| compound | symmetry | functional | lowest optical phonon at Γ (negative if imaginary) by r2SCAN [cm⁻¹] | highest phonon at Γ without the LO shift by r2SCAN [cm⁻¹] | lowest phonon among the waves that double the cell (negative if imaginary) by r2SCAN [cm⁻¹] | most imaginary phonon (negative, or 0 if there is none) by r2SCAN [cm⁻¹] | top of the phonon spectrum by r2SCAN [cm⁻¹] | mean phonon frequency by r2SCAN [cm⁻¹] | experimental value |
|---|---|---|---|---|---|---|---|---|---|
| La2(CN2)3 | C2/c, no. 15 | r2SCAN, harmonic | 45 | 2083 | 30 | 0 | 2117 | 562 | highest zone-centre phonon = 2029 cm⁻¹ (powder, FT-IR in KBr pellet) |
| MnNi3Ge2 | P63/mmc | r2SCAN, harmonic | 64 | 275 | 36 | 0 | 292 | 172 | - |